DFT results

| compound | space group | measured | method | V/N [Å³ per atom] |
|---|---|---|---|---|
| GeSiO4 | Cmmm | - | rigid-ion Morse (force field) | 8.9 |
| rocksalt CTa | - | volume 11.04 Å³/atom (diffraction) | PBE | 11.2 |